Calculated properties

formula	space group	method	remark	result	observed
Ag2Nb(S2)(P2S6)	Pnma	DFT (PBEsol)	-	volume 20.7 Å³/atom	volume = 20.92 Å³/atom (diffraction)
A15 Nb3Ir	-	B3LYP	-	volume 17.5 Å³/atom	volume = 16.92 Å³/atom (diffraction)
scheelite-type lead(II) molybdate	-	HSE06+D3	D3 may have made this false	computed smallest direct band-gap energy E_g,dir 3.93 eV	-
K3Mo10O30	C2/m	MS2	-	cell length a 18.578 angstrom; length of lattice vector b 7.541 angstrom; c-axis lattice parameter 10.054 angstrom; unit-cell angle β 118.96 °	-